Simulation summary

epsilon-dititanium nitride | LDA | E_form -1.64 eV per atom [measured: formation enthalpy = -397.4 kJ/mol, or -1.373 eV/atom (handbook value quoted as experimental)]
ordered Zr0.5Ti0.5Si (Pmn2_1) | PW91 (remark: doubtful: it includes the strain energy of another functional's geometry) | E_form -0.82 eV per atom
Mn1 Se5 Zn4 (R3m) | PBEsol | E_form -0.57 eV per atom
N2 Ta1 W1 (Pmm2), ordered Pmm2 structure with 33% unlike-atom pairs | r2SCAN (remark: doubtful: it includes the strain energy of another functional's geometry) | E_form -0.77 eV per atom
Ti4WCN4 (P3m1) | LDA (remark: doubtful) | E_form -1.35 eV per atom
Al4 As2 P1 Sb1 (Pm) | PET-MAD-S 1.6 (machine-learned potential) | E_form -0.51 eV per atom
Ba1 Ge1 Sb2 Zn1 (P-6m2) | TPSS (remark: doubtful: it includes the strain energy of another functional's geometry) | E_form -0.30 eV per atom
VReS3Se (P3m1) | MACE-MPA-0 (machine-learned potential) (remark: doubtful: it includes the strain energy of another functional's geometry) | E_form -0.50 eV per atom
Al1 Cu3 In2 O6 (P-3m1) | MACE-MPA-0 (machine-learned potential) | E_form -1.50 eV per atom
Cl1 Cu1 I1 Na1 (P4/mmm) | revPBE | E_form -0.89 eV per atom
ordered PtGe0.25Si0.75 (R3m) | PBEsol | E_form -0.54 eV per atom
Co2 I1 La2 (P-6m2) | PBEsol | E_form -0.68 eV per atom